DFT results

Calculations on tetragonal Ge1 Hf2 O8 Si1 (I-4) with DFT (LDA) (remark: doubtful: it includes the strain energy of another functional's geometry) yield a heat of formation of -3.3 eV atom⁻¹.

With DFT-PBEsol, we obtain for monoclinic ordered Ta1.5Nb0.5O5 (Pm) (at 10 GPa) a maximum first-shell O–neighbour separation r_max of 2.176 Å and a (V − V0)/V0 of -4.278 %.

Calculations on rhombohedral N5 Nb2 Ti1 Zr2 (R-3m) with DFT-PBEsol (remark: doubtful: the k-mesh, or the interpolation on it, may be too coarse) yield an electronic DOS in a window of about ±0.2 eV centered on the Fermi energy of 0.357 states/eV per atom.

Calculations on tetragonal Au1 Fe1 In1 Zr1 (P4mm) with DFT (LDA) yield an electronic DOS in a window of about ±0.2 eV centered on the Fermi energy of 0.585 states/eV per atom, a ⟨vF⟩ of 3.418 10⁵ m/s, a spin polarisation near the Fermi level of -3.26 % and a max. atomic spin moment ms of 1.415 Bohr magnetons.

Calculations on hexagonal Ge6 Mn6 Nd1 (P6/mmm) with DFT-PBE yield a lattice constant a of 5.229 Å and a cell parameter along the c axis of 8.181 Å.

With rigid-ion Morse (force field), we obtain for orthorhombic ordered Ge0.25Si0.75O2 (Immm) (+1.5% biaxial strain in the (010) plane) a lowest zone-center optical phonon frequency (negative if imaginary) of 56.09 1/cm.

Calculations on wurtzite zinc monosulfide with DFT-PBEsol yield a bulk modulus of 79 GPa. In experiments on ZnS (P63mc), the bulk modulus is 80 GPa (energy-dispersive x-ray diffraction in a diamond anvil cell).

Calculations on a two-dimensional crystal of C2 Sb1 V1 (+2.4% biaxial strain in its plane) with DFT-PBE (remark: without LO-TO splitting) yield a highest Γ-point phonon frequency of 704 1/cm.

With MACE-MPA-0 (machine-learned potential), we obtain for Nb4ZnPbC2 (P-6m2) (remark: without LO-TO splitting) a highest Γ-point phonon frequency of 481 1/cm.

Calculations on Na2O (Fm-3m) (+2.4% biaxial strain in the (110) plane, other dimensions held) with DFT-PBEsol yield a calculated minimum direct band gap of 1.746 eV.

Calculations on Li3Pt (Fm-3m) with DFT-PBE (remark: without LO-TO splitting) yield a highest Γ-point phonon frequency of 403 1/cm.

With SevenNet-0 (machine-learned potential), we obtain for tetragonal Co4 Fe5 Pd1 (P4/mmm) (remark: doubtful: it relaxed to a cell whose proportions differ from the given one's by over 8%) a bulk modulus of 104 GPa.